DFT-LDA gives Cu3Au-type PtNi3 (remark: without LO-TO splitting) a highest zone-center phonon frequency of 274 cm⁻¹. DFT (PBE) predicts that GaAlNSb in P3m1, no. 156 has a volume of 19 Å³ per atom. DFT (PBEsol) gives ordered HfTa1.5Nb0.5C3 in Pm, no. 6 a volume of 11 Å³ per atom. DFT (PBE) gives scandium aluminate in P4/mbm, no. 127 a volume of 10 Å³ per atom. Experiment gives ScAlO3 (Pnma) a volume of 9.30 Å³/atom (diffraction). DFT (PBE) gives Co4AlSi in P-6m2, no. 187 a volume of 11 Å³ per atom. r2SCAN meta-GGA predicts that ordered InP0.5As0.25Sb0.25 in R3m, no. 160 has a formation energy of -0.3 eV per atom. r2SCAN meta-GGA gives Ta2NbTiSi4 in Pmm2 a volume of 16 Å³ per atom. DFT (PBEsol) gives Cr2FeCoO6 in R3, no. 146 (biaxially strained by -0.5% in the (11-20) plane) a volume of 9 Å³ per atom.